MoW2Si6(001) in Fmmm, orthorhombic, 20.4 Å film by rev-vdW-DF2 → density of states within about 0.2 eV of the Fermi energy 0.303 states/eV per atom
NiFe in Pmma by DFT-PBEsol → density of states within about 0.2 eV of the Fermi energy 0.864 states/eV per atom, mean Fermi velocity ⟨vF⟩ 3.032 10⁵ m/s, spin polarization ratio near the Fermi energy -52.74 %, largest local magnetic moment (spin contribution) 2.520 μ_B; vs expt.: NiFe (alloy, Fm-3m): ordered moment 2.6 μB (for Fe, neutron diffuse scattering)
MoW(010) in Imma, orthorhombic, 6.7 Å film by DFT-PBEsol → density of states within about 0.2 eV of the Fermi energy 0.952 states/eV per atom
C49 TiSi2(001) in Cmcm, orthorhombic, 8.9 Å film by DFT-PBEsol (remark: doubtful) → density of states within about 0.2 eV of the Fermi energy 0.351 states/eV per atom
SnMn3(0001) in P6_3/mmc, hexagonal, 4.2 Å film by RPBE → density of states within about 0.2 eV of the Fermi energy 1.187 states/eV per atom, spin polarization ratio near the Fermi energy 10.54 %, largest local magnetic moment (spin contribution) 3.114 μ_B
PdTeSe(001) in C2/m, monoclinic, 17.3 Å film by DFT-PBE → density of states within about 0.2 eV of the Fermi energy 0.356 states/eV per atom
PtPdSi2 in Pmc21, (010) surface, 18.2 Å film by DFT-PBE → density of states within about 0.2 eV of the Fermi energy 0.416 states/eV per atom
ZrTiSi4 in Amm2, (010) surface, 5.4 Å film by DFT (LDA) → density of states within about 0.2 eV of the Fermi energy 0.803 states/eV per atom
CdMg3(0001) in P6_3/mmc, hexagonal, 12.7 Å film by DFT-PBE → density of states within about 0.2 eV of the Fermi energy 0.421 states/eV per atom
Ga2SbAs in P4mm, tetragonal, 2D sheet, 1 layer by PBEsol+D3 (remark: doubtful) → density of states within about 0.2 eV of the Fermi energy 0.215 states/eV per atom
Mo2WC3 in Cm, monoclinic by DFT (r2SCAN) → density of states within about 0.2 eV of the Fermi energy 0.182 states/eV per atom
Co3La2(110) in Cmce, orthorhombic, 6.4 Å film by DFT (r2SCAN) → density of states within about 0.2 eV of the Fermi energy 0.894 states/eV per atom, spin polarization ratio near the Fermi energy -43.68 %, largest local magnetic moment (spin contribution) 1.663 μ_B